At the PBE+D3(BJ) level, a neutral vacancy on the bismuth sublattice (VBi) in BiTaS4 (Cm) (36-atom cell) shows an electronic density of states near the Fermi level (within about 0.4 eV) of 0.305 states/eV per atom.

Measurements on Bi2O2Se (I4/mmm) find a formation enthalpy of -437.7 kJ/mol (298 K, temperature dependence of measured decomposition pressure). At the LDA level, Bi2O2Se (I4/mmm) shows a ΔEf of -1.19 eV per atom.

At the r2SCAN level, a neutral vacancy on the selenium sublattice (VSe) (site 3 of 6) in HgZn5Se6 (Pm) (24-atom cell) shows a calculated largest energy gap near the Fermi level of 1.113 eV and a calculated electronic gap between occupied and empty levels of 1.113 eV.

According to PBEsol, ordered Hf0.5Ti0.5O2 (C2/m) has a minimum distance between any two atoms of 1.924 angstrom.

According to LDA, the (110) facet of Heusler Ni2MnIn (4.3 Å film) has a WF of 4.56 eV.

At the r2SCAN level, a neutral N interstitial in L12 ScAl3 (Pm-3m) (32-atom cell, Sc-rich) shows a defect formation enthalpy ΔHf of -0.60 eV.

At the PBE level, a cadmium dopant on an iron site (CdFe) in KFeTe2 (C2/c) (under +3% of biaxial strain in the (010) plane, 1 in 8) shows a lattice parameter along the a axis of 8.035 angstrom, a b-axis length of 12.43 angstrom, a cell parameter along the c axis of 6.110 angstrom, a mean dopant-site bond length (CN = 4) of 2.830 angstrom and a ΔV_atom/V_atom of -0.141 %.

According to PET-MAD-S 1.6 (machine-learned potential), ordered AlP0.2As0.8 (Imm2) (remark: without LO-TO splitting) has a highest-frequency Γ mode without LO–TO splitting of 423 cm⁻¹.

According to r2SCAN, Hf2Si (I4/mcm) has an electronic density of states near the Fermi level (within about 0.2 eV) of 0.347 states/eV per atom.

According to PET-OMAD-S+D3(BJ) (machine-learned potential), ordered Mg1.5Zn1.5Al2N4 (C2) has a GH of 69.00 GPa, an E_VRH of 177.8 GPa, a highest zone-center phonon frequency of the computed cell of 758.7 cm⁻¹, a VRH Poisson's ratio of 0.289, a vL (polycrystal) of 7.464 km/s and a shear sound speed (polycrystalline) of 4.069 km/s.

At the PBEsol level, SrGa2Al2 (Imm2) shows a mean atomic volume of 21.3 A^3/atom.

According to HSEsol, Sb2Te3 (Pnma) has a calculated smallest direct gap of 0.744 eV.